Computed values

Task: estimate the HSEsol result for Ta6NiAl (Pm-3).
Answer: DOS within ~0.2 eV of EF 1.040 states/eV per atom, shear modulus (VRH average) 84.45 GPa, Hill Young's modulus EH 223.3 GPa, c11 390.1 GPa, c12 119.0 GPa and c44 60.92 GPa

Task: estimate the GGA-PBEsol result for Ge3SeTe2 (Pmmn) (+2.4% uniaxial strain along [100]).
Answer: strain-induced change in total energy 3.508 meV per atom and uniaxial normal stress (compression negative) 1.996 GPa

Task: estimate the LDA result for Au₆PdMg (I4/mmm) (remark: doubtful: it includes the strain energy of another functional's geometry).
Answer: ΔHf -0.24 eV per atom

Task: estimate the GGA-PBEsol result for Ag12Ga3Au (Fmm2).
Answer: atomic volume 16.5 Å^3/atom

Q: What does LDA give for W₂B (I4/mcm) ([001] axis strained by -2.25%, remaining dimensions unchanged)?
A: The theoretical band gap is 0.00 eV.
Measurements on unstrained W2B (I4/mcm) find a band gap of 0 eV (a metal, no gap).

Task: estimate the GGA-PBEsol result for D019 GaFe₃ (120° magnetically ordered state).
Answer: net magnetization 0.00 Bohr magnetons per atom

Q: What does GGA-PBEsol give for InZn₂Nb (P4/mmm)?
A: The ΔHf is -0.11 eV per atom.

Task: estimate the HSE06 result for PdRuAs (F4̄3m) (constrained to the RuPdP lattice).
Answer: theoretical band gap 0.00 eV

Task: estimate the r²SCAN result for MgAl2O4 (Cmcm).
Answer: maximum first-shell bond length around aluminum 1.974 Å

Task: estimate the LC-ωPBE result for SnGeO3 (P21/m).
Answer: theoretical min. direct gap 8.320 eV

Task: estimate the PET-OMat-S (machine-learned potential) result for Hf2NbGa (Cmcm) (on the lattice of Hf2NbAl).
Answer: bulk modulus 115 GPa

Task: estimate the LDA result for Fe2AlB2 (Cmmm).
Answer: net magnetization 0.41 Bohr magnetons per atom
As measured, it has a saturation moment per atom of 0.5 μB (orthorhombic AlFe2B2 type, powder, SQUID magnetometry).